Computed values

Cd2SSe in R3m, No. 160, +0.5% equibiaxial strain in (0001) by PBEsol (remark: without LO-TO splitting) → top zone-centre optical mode 262 cm⁻¹
wurtzite carborundum, +2.4% equibiaxial strain in (10-10) by MEAM (force field) (remark: without LO-TO splitting) → top zone-centre optical mode 1170 cm⁻¹ [experiment: unstrained SiC (3C (zinc blende), F-43m): highest zone-centre phonon = 797.5 cm⁻¹ (292 K, FTIR reflectance)]
GaIn3 in Cmmm, No. 65, at p = 3 GPa by PBEsol (remark: without LO-TO splitting) → top zone-centre optical mode 142 cm⁻¹
AsBiSeTe2 in R3m, No. 160 by LDA (remark: without LO-TO splitting) → top zone-centre optical mode 193 cm⁻¹
zinc blende indium monophosphide, +3.6% shear, axes [110] and [001] by PBE (remark: without LO-TO splitting) → top zone-centre optical mode 287 cm⁻¹ [experiment: unstrained InP (zincblende, F-43m): highest zone-centre phonon = 308.2 cm⁻¹ (4.2 K, quoted from earlier work)]
B2 RuSc in Pm-3m, No. 221 by TPSS (remark: without LO-TO splitting) → top zone-centre optical mode 224 cm⁻¹
Ge2LaPd2 in I4/mmm, No. 139, at p = 4 GPa by PET-MAD-S 1.6 (machine-learned potential) (remark: without LO-TO splitting) → top zone-centre optical mode 231 cm⁻¹
C4SiSn3 in P-43m, No. 215, +1.5% equibiaxial strain in (001) by PBEsol (remark: without LO-TO splitting) → top zone-centre optical mode 675 cm⁻¹
YIn2AlO6 in R3 by SevenNet-l3i5 (machine-learned potential) (remark: without LO-TO splitting) → top zone-centre optical mode 626 cm⁻¹
BiCu2GaSe4 in I-4, No. 82 by PET-OMat-S (machine-learned potential) (remark: without LO-TO splitting) → top zone-centre optical mode 210 cm⁻¹
P5Zr in Cmcm, No. 63 by PBE+D3(BJ) (remark: without LO-TO splitting) → top zone-centre optical mode 503 cm⁻¹
Ge2SeTe in P4/mmm, at 0.5 GPa by r²SCAN (remark: without LO-TO splitting) → top zone-centre optical mode 91 cm⁻¹
CNb2O in R-3m, No. 166 by SevenNet-l3i5 (machine-learned potential) (remark: without LO-TO splitting) → top zone-centre optical mode 678 cm⁻¹
Al2N7Sc5 in R-3m, No. 166 by PET-OMat-S (machine-learned potential) (remark: without LO-TO splitting) → top zone-centre optical mode 686 cm⁻¹
cubic strontium dichloride, -2% equibiaxial strain in (001) by PBE (remark: without LO-TO splitting) → top zone-centre optical mode 186 cm⁻¹
MoO6W in P4mm, No. 99, -0.75% equibiaxial strain in (001) by PET-MAD-S 1.6 (machine-learned potential) (remark: without LO-TO splitting) → top zone-centre optical mode 1015 cm⁻¹
wurtzite InN in P63mc, +2.4% biaxial strain in the (0001) plane by PBEsol (remark: without LO-TO splitting) → top zone-centre optical mode 532 cm⁻¹ [experiment: InN (F-43m): highest zone-centre phonon = 457 cm⁻¹ (film, Raman scattering)]
zinc blende cadmium(II) selenide, at p = 6 GPa by PBE (remark: without LO-TO splitting) → top zone-centre optical mode 187 cm⁻¹ [experiment: CdSe (zincblende, F-43m) at ambient pressure: zone-centre TO phonon = 169 cm⁻¹ (300 K)]
CsF6KMn in F-43m, No. 216 by MACE-MPA-0 (machine-learned potential) (remark: without LO-TO splitting) → top zone-centre optical mode 554 cm⁻¹
GaInSSe in P-3m1, No. 164, +3.6% equibiaxial strain in (0001) by PET-MAD-S 1.6+D3(BJ) (machine-learned potential) (remark: without LO-TO splitting) → top zone-centre optical mode 290 cm⁻¹
MgO2Zn in P-4m2, No. 115 by LDA (remark: without LO-TO splitting) → top zone-centre optical mode 554 cm⁻¹
hcp aluminium by PET-MAD-S 1.6 (machine-learned potential) (remark: without LO-TO splitting) → top zone-centre optical mode 331 cm⁻¹
Cs4F5K in C2/m, No. 12 by PBEsol (remark: without LO-TO splitting) → top zone-centre optical mode 238 cm⁻¹
CeRu2Si2 in I4/mmm, -0.5% biaxial strain in the (001) plane by r²SCAN (remark: without LO-TO splitting) → top zone-centre optical mode 398 cm⁻¹
Ba2CdHgO4 in P4/mmm, No. 123 by PET-OMat-S (machine-learned potential) (remark: without LO-TO splitting) → top zone-centre optical mode 584 cm⁻¹
TiSiO4 in Cmmm, +3% biaxial strain in the (001) plane by PET-MAD-S 1.6 (machine-learned potential) (remark: without LO-TO splitting) → top zone-centre optical mode 817 cm⁻¹
HfSSe, sheet, +1.5% biaxial strain in its plane by PBE (remark: without LO-TO splitting) → top zone-centre optical mode 293 cm⁻¹
F3LiZn in Pm-3m, No. 221 by PBE (remark: without LO-TO splitting) → top zone-centre optical mode 643 cm⁻¹
dibismuth tritelluride, two-dimensional crystal, in-plane ε_xx = ε_yy = -1% by PET-OMat-S+D3(BJ) (machine-learned potential) (remark: without LO-TO splitting) → top zone-centre optical mode 152 cm⁻¹
zinc-blende CdTe in F-43m, -3% uniaxial strain along [111] by Stillinger-Weber (force field) (remark: without LO-TO splitting) → top zone-centre optical mode 172 cm⁻¹ [experiment: unstrained CdTe (F-43m): highest zone-centre phonon = 141 cm⁻¹ (Raman scattering)]
Tl4HfSnF12 in P-3m1 by MACE-MPA-0 (machine-learned potential) (remark: without LO-TO splitting) → top zone-centre optical mode 563 cm⁻¹
titanium(IV) oxide-II in Pbcn, No. 60, [001] axis strained uniaxially by +0.5% by GFN1-xTB (tight binding) (remark: without LO-TO splitting) → top zone-centre optical mode 705 cm⁻¹ [experiment: unstrained TiO2 (rutile, P42/mnm): highest zone-centre phonon = 826 cm⁻¹ (Raman-active B2g mode)]